Calculated properties

WZ AlAs, (0001) biaxial strain, ε = +2% by CHGNet 0.3.0 (machine-learned potential) -> E_strain 3.462 meV per atom, mean in-plane stress σ_∥ (positive = tensile) 1.292 GPa
Al4PSb3 in Pmm2 by r2SCAN -> directionally averaged hole effective mass (harmonic mean) 0.334 mₑ
NiRu in P4/mmm by PBEsol -> elastic constant C33 373.5 GPa, elastic constant C44 197.5 GPa, Poisson's ratio ν_H in the Hill approximation 0.299, longitudinal wave speed c_L in a polycrystal 6.466 km/s, transverse acoustic velocity v_T in polycrystalline form 3.464 km/s, Debye temperature from elastic constants 504.2 K
PtCu in Pmmn by EAM (force field) -> mean atomic volume 13 Å3/atom
PtWTa2Si4 in Pm, monoclinic, uniaxially strained by -0.75% along [010] by PBE -> density of states within about 0.2 eV of the Fermi energy 0.580 states/eV per atom, E_strain 0.114 meV per atom, uniaxial stress σ (positive in tension) -0.502 GPa
Al2PBi in P3m1 by PBEsol -> density 4.756 g/cm3, mean distance to the closest neighbouring atom 2.482 Å, unit-cell parameter a 4.156 Å, length of lattice vector c 20.59 Å, ⟨d_NN⟩ (Bi site, 4-fold coordination) 2.667 Å
AlIn3N4 in Cm, monoclinic, (001) biaxial strain, ε = -0.75% by r2SCAN -> distance from nitrogen to the furthest atom in its first coordination sphere 2.221 Å, strain perpendicular to the (001) plane 0.683 %
GaSc2Y3N6 in P3m1, trigonal by revPBE -> calculated energy band gap 0.4 eV
Ca3PbF8 in Cmmm by PBE -> distance from lead to the furthest atom in its first coordination sphere 2.543 Å
PdNi5Al6 in C2/m, +1.5% biaxial strain in the (010) plane by SevenNet-l3i5 (machine-learned potential) -> E_strain 1.507 meV per atom, mean in-plane stress σ_∥ (positive = tensile) 1.374 GPa
Mn2SrBaO6 in Fm-3m, cubic by optB86b-vdW (remark: not the ground state; doubtful) -> density of states within about 0.2 eV of the Fermi energy 0.330 states/eV per atom, spin polarisation of the electronic states near the Fermi level 96.23 %
Al8SrBa in Cmmm, orthorhombic by PBE -> distance from strontium to the furthest atom in its first coordination sphere 3.612 Å
Ru2RbGe2 in Fddd, orthorhombic, (100) biaxial strain, ε = -1% by PBE -> mean atomic volume 22 Å3/atom
Al2ZnGeO6 in I4/m, tetragonal by PBEsol -> average electron effective mass 0.29 mₑ
rock-salt CdTe in Fm-3m, cubic by AM05 -> mean atomic volume 27 Å3/atom; vs experimental value: CdTe (F-43m): volume = 34.01 Å³/atom (diffraction)
LiCrO2 in C2/m by PET-OMat-S (machine-learned potential) (remark: doubtful) -> mean atomic volume 9 Å3/atom; vs experimental value: LiCrO2 (R-3m): volume = 8.76 Å³/atom (diffraction)